1. In(TeO<sub>3</sub>)Cl (P2<sub>1</sub>/c): an optimally tuned hybrid with spin-orbit coupling computed E<sub>g</sub> 5.00 eV
2. Al<sub>4</sub>HfO<sub>8</sub> (C2/m): HSE06 computed E<sub>g</sub> 5.55 eV
3. CsVF<sub>4</sub> (P4/mbm): r2SCAN+U density 4.35 g/cm³, energy relative to competing phases -16 meV atom⁻¹
4. Mg2AlTaO6 (R3): PBE mean atomic volume 10.3 Å3/atom
5. LuCo<sub>5</sub> (F-43m): r²SCAN largest site-resolved magnetic moment 1.96 μB, magnetic polarization J 1.19 T, absolute value of the spin polarization at E<sub>F</sub> 74 %, energy by which FM order is favored over the best competing order 126 meV per magnetic atom
6. Cs2InNbSe4 (I-42m, No. 121): r2SCAN+rVV10 mean atomic volume 35.1 Å3/atom
7. Yb2Ga (Pnma): r²SCAN computed E<sub>g</sub> 0.00 eV
8. KCrCl<sub>3</sub> (Pnma): r²SCAN E<sub>f</sub> -1.76 eV/atom; vs experiment: KCrCl3 (phase not stated): formation enthalpy = -203.7 kcal/mol
9. ordered HgI<sub>1.5</sub>Br<sub>0.5</sub> (R3m): r²SCAN E<sub>f</sub> -0.39 eV/atom
10. manganese(III) orthophosphate (C2/c): r2SCAN+U+rVV10 mean atomic volume 12.4 Å3/atom
11. stannite copper iron tin sulphide: r²SCAN mean atomic volume 19.7 Å3/atom; vs experiment: volume = 19.91 Å³/atom (diffraction)
12. Li<sub>6</sub>NbPS<sub>8</sub> (F-43m): r²SCAN E<sub>f</sub> -1.19 eV/atom
13. NiScO<sub>3</sub> (R3): r2SCAN+U density 4.92 g/cm³, energy relative to competing phases 75 meV atom⁻¹
14. Rb2NaScSb2 (P-4m2, No. 115): r²SCAN E<sub>f</sub> -0.76 eV/atom
15. Cs<sub>2</sub>Ni<sub>3</sub>In<sub>5</sub> (R-3m): r²SCAN net spin moment 0.00 μ_B/atom
16. Ti<sub>2</sub>WIn (Fm-3m): r²SCAN shear modulus 51.9 GPa, elastic modulus (E) 140 GPa
17. Rb<sub>3</sub>Au<sub>3</sub>Sb<sub>2</sub> (R-3m): PBE density 6.45 g/cm³, energy relative to competing phases -77 meV atom⁻¹, atomization energy per atom 2.57 eV/atom
18. Eu<sub>2</sub>GaSi<sub>3</sub> (P-3m1): r²SCAN mean atomic volume 21.2 Å3/atom
19. TaO<sub>2</sub>Cl<sub>2</sub> (C2/c): r2SCAN+rVV10 E<sub>f</sub> -2.18 eV/atom
20. Ba2Mn3FeAs4 (P42/mcm): r²SCAN computed E<sub>g</sub> 0.00 eV
21. GdLuSc<sub>2</sub>Al<sub>4</sub> (P4/mmm): r²SCAN largest site-resolved magnetic moment 7.26 μB, magnetic polarization J 0.50 T, absolute value of the spin polarization at E<sub>F</sub> 13 %, energy by which FM order is favored over the best competing order 2 meV per magnetic atom
22. BaCu<sub>2</sub>Cd(CN)<sub>6</sub> (C2/m): r²SCAN density 2.80 g/cm³, energy relative to competing phases 327 meV atom⁻¹, atomization energy per atom 5.25 eV/atom
23. RbYS<sub>2</sub> (R-3m): r2SCAN+rVV10 mean atomic volume 27.0 Å3/atom; vs experiment: volume = 26.95 Å³/atom (302 K, diffraction)
24. kuksite (Pb<sub>3</sub>Zn<sub>3</sub>(TeO<sub>6</sub>)(PO<sub>4</sub>)<sub>2</sub>): HSE06 E<sub>f</sub> -1.72 eV/atom